First-principles data

PBE+D3(BJ) predicts that trigonal W3MoS6Se2 (No. 156) (uniaxial strain ε = -1.5% along [11-20]) has a mean atomic volume of 17.7 Å^3/atom.

SevenNet-0 (machine-learned potential) predicts that trigonal Ag3Bi2SbS6 (No. 164) has a mean atomic volume of 22.3 Å^3/atom.

r2SCAN+D3(BJ) gives wurtzite HgTe a mean atomic volume of 35.0 Å^3/atom. As measured, HgTe (F-43m) has a volume of 33.50 Å³/atom (diffraction).

rev-vdW-DF2 gives cubic Ir3Ga (No. 221) a mean atomic volume of 14.4 Å^3/atom.

DFT-PBEsol predicts that trigonal YLuAl2O6 (No. 164) ((10-10)-plane biaxial strain: +1%) has a mean atomic volume of 11.6 Å^3/atom.

PET-MAD-S 1.6 (machine-learned potential) predicts that rock-salt NbC ((001)-plane biaxial strain: +1.6%) has a mean atomic volume of 11.7 Å^3/atom. Experiment gives unstrained NbC (Fm-3m) a volume of 11.16 Å³/atom (diffraction).

RPBE predicts that wurtzite CdSe (No. 186) has a mean atomic volume of 31.1 Å^3/atom. Experimentally, CdSe (P63mc) has a volume of 28.05 Å³/atom (diffraction).

DFT (r2SCAN) gives Ta (Im-3m) a mean atomic volume of 18.1 Å^3/atom. Experimentally, it has a volume of 18.06 Å³/atom (diffraction).